Simulation summary

CuGeLa3Se7 in P6_3, #173 / LAK / E_form -1.58 eV atom⁻¹
PdIn intermetallic in Pm-3m, #221 / HSE06+D3 / E_form -0.76 eV atom⁻¹; vs experimental value: formation enthalpy -122.8 kJ/mol (powder, 320 K, liquid-tin solution calorimetry)
BN in F-43m / LDA / E_form -1.56 eV atom⁻¹; vs experimental value: formation enthalpy -266.9 kJ/mol, or -1.383 eV/atom (powder, 298.15 K, fluorine bomb calorimetry)
thallium lead iodide TlPbI3 in Cmcm, #63 / revTPSS / E_form -0.63 eV atom⁻¹